Crystal, Symmetry, Case, Method, Remark, Result, experiment
AlGaO3, "R-3, no. 148", -, PBE0@PBE, -, computed energy band gap 6.28 eV, "AlGaO3 (alloy, R-3c): band gap = 6.45 eV (film, XPS energy-loss onset)"
Cr3Si-type PtNb3, -, "Au on the Pt site (Au_Pt), 1 in 8", PBE, -, density of states within about 0.4 eV of the Fermi energy 1.054 states/eV per atom, -
Hf2SnSiO8, "P-1, no. 2", -, PBE, -, volume per atom 11.4 Å3/atom, -
(110) Ti2CN surface, "P4/mmm, no. 123", 12.9 Å film, optB88-vdW, doubtful: it includes the strain energy of another functional's geometry, surface energy 1.73 J/m², -
Mg2CdZnO4, P4mm, "(110) surface, 11.0 Å film", PBE0@PBE, -, computed minimum direct band gap 4.049 eV, -
Ga6PAs2Sb3, "Pm, no. 6", "neutral missing Ga atom (V_Ga) (site 5 of 6), 24-atom cell, from the pure elements", PW91, doubtful: it includes the strain energy of another functional's geometry, formation enthalpy 1.30 eV, -
(10-10) wurtzite zinc monosulfide surface, -, 10.0 Å film, PBE, -, ionisation energy 6.00 eV, ZnS (phase not stated): ionisation energy = 7.5 eV
ordered TiGa0.5Al0.5, "Pmmm, no. 47", -, PET-OMat-S (machine-learned potential), -, bulk modulus B 108 GPa, -
L10 AuCu, P4/mmm, "(110) surface, 8.0 Å film", PBE, -, electron work function 5.02 eV, -
rock-salt zinc monoxide, -, "Cu on the Zn site (Cu_Zn), 1 in 16", PBEsol, doubtful, energy of substitution 2.05 eV, -
ordered In0.5Al0.5N, "Pmn2_1, no. 31", -, PBE0, -, computed energy band gap 2.73 eV, "In0.5Al0.5N (alloy, wurtzite, P63mc): optical gap = 2.56 eV (film, sputtered on sapphire, degenerate n-type 10^20-10^21 cm-3, Burstein-Moss shifted)"
(001) α-cristobalite silicon(IV) oxide surface, -, 10.7 Å film, r2SCAN, doubtful: it includes the strain energy of another functional's geometry, surface energy 2.16 J/m², SiO2 (amorphous): mean surface energy = 0.27 J/m² (surface enthalpy)
(010) Al3CoRhRu surface, "Amm2, no. 38", 4.1 Å film, PBEsol, -, surface energy 2.55 J/m², -
Sb2Te3, R-3m, "sheet, 2 layers", LDA, -, energy of cleavage 0.33 J/m², -
ilmenite-type sodium metaniobate, "R-3, no. 148", "neutral missing Na atom (V_Na), 40-atom cell, from the pure elements", PBEsol, -, formation enthalpy 5.14 eV, -
ordered In0.5Ga0.5P, "Pmn2_1, no. 31", "Sn on the Ga site (Sn_Ga), under -2.25% of biaxial strain in the (001) plane, 1 in 8", PBE, -, energy of substitution 1.75 eV, -
(010) MoTaZr surface, "Cmmm, no. 65", 20.8 Å film, RPBE, -, electron work function 4.08 eV, -
aluminium nitride (AlN), -, "neutral missing Al atom (V_Al) in a sheet, 32-atom cell, N-rich", PET-OMat-S (machine-learned potential), -, formation enthalpy 7.71 eV, -
Sn2Zr2S4TeSe3, -, nanosheet, PBEsol, doubtful, electron work function 5.59 eV, -
Hf4CN3, "Pm-3m, no. 221", "B on the C site (B_C), 1 in 4", r2SCAN, -, cell parameter a 4.552 Å; avg. dopant–NN distance (6 neighbors) 2.282 Å; ΔV/V (per-atom volumes) 0.683 %, -
zirconium(IV) oxide (ZrO2), "Pnma, no. 62", "neutral missing Zr atom (V_Zr), 24-atom cell", PBEsol, -, cell spin magnetic moment 4 μ_B, -
(101) Ni2BaP2 surface, "I4/mmm, no. 139", 7.5 Å film, SevenNet-0 (machine-learned potential), -, surface energy 0.52 J/m², -
MoZrSe2Te2, "Pm, no. 6", -, r²SCAN+rVV10, -, density of states within about 0.4 eV of the Fermi energy 0.482 states/eV per atom, -
In2Cu2AuNi, "P3m1, no. 156", -, PBEsol, -, C33 237.3 GPa; C44 34.21 GPa; ν_VRH 0.366; polycrystalline P-wave velocity 4.114 km s⁻¹; polycrystalline shear wave velocity 1.892 km s⁻¹; ΘD (elastic) 257.4 K, -